r2SCAN+rVV10 run on monoclinic IrCo2 (Cm) finished: bulk modulus = 269 GPa
r²SCAN run on monoclinic Al2Se3 (Cc) finished: bulk modulus = 35 GPa
PBEsol run on rhombohedral Ir2La3 (R-3) finished: bulk modulus = 66 GPa
r²SCAN run on tetragonal Bi5MnZr10 (I422) finished: bulk modulus = 105 GPa
r2SCAN+rVV10 run on tetragonal InTe (I4/mcm) finished: bulk modulus = 25 GPa [observed: bulk modulus = 28.7 GPa (high-pressure diffraction)]
r2SCAN+rVV10 run on titanite-type CaSi2O5 (C2/c) finished: bulk modulus = 185 GPa [observed: bulk modulus = 178.2 GPa (single crystal, single-crystal X-ray diffraction to 5.9 GPa)]
r²SCAN run on orthorhombic PdTbGe (Imm2) finished: bulk modulus = 106 GPa
r2SCAN+U run on orthorhombic Mn2Mg11O13 (Immm) finished: bulk modulus = 165 GPa
r²SCAN run on hexagonal Hf2YN3 (P63mc) finished: bulk modulus = 237 GPa
r²SCAN run on orthorhombic NiZrGe2 (Pbam) finished: bulk modulus = 148 GPa
r²SCAN run on tetragonal Si3C (P-4m2) finished: bulk modulus = 131 GPa
r²SCAN run on Ca3Mg2Ni13 (R-3m) finished: bulk modulus = 122 GPa